Calculated properties

Calculations on LaWB4 (Pbam) with r²SCAN yield a volume of 12 A^3/atom.
In the lab, BiTaO4 (Pnna) shows a volume of 13.72 Å³/atom (diffraction). With r2SCAN+rVV10, we obtain for BiTaO$_4$ (C2/c) a volume of 14 A^3/atom.
With r2SCAN+rVV10, we obtain for SrIn$_2$AsP (Pnma) a volume of 27 A^3/atom.
With r²SCAN, we obtain for Tl$_2$GaGe$_2$Si$_2$BO$_{12}$ (I$\bar{4}$) a volume of 14 A^3/atom.
Calculations on LiAgIn$_2$Te$_4$ (P222$_1$) with r²SCAN yield a volume of 34 A^3/atom.
Calculations on KY2CuO4 (P-3m1) with r2SCAN+U yield a volume of 16 A^3/atom.
Calculations on TiAuAl (F-43m) with r²SCAN yield a volume of 19 A^3/atom.
With r²SCAN, we obtain for Bi2SnS4 (R-3m) a volume of 27 A^3/atom.
With r²SCAN, we obtain for sodalite-type SrB$_3$C$_3$ a volume of 8 A^3/atom.
Calculations on Y$_3$Cu$_3$O$_8$ (P2$_1$) with r2SCAN+U yield a volume of 13 A^3/atom.
With r²SCAN, we obtain for BaCaTaN$_3$ (C2/c) a volume of 16 A^3/atom.
With HSE, we obtain for Na$_6$Ni$_3$Si$_{46}$ (Pm$\bar{3}$) a volume of 19 A^3/atom.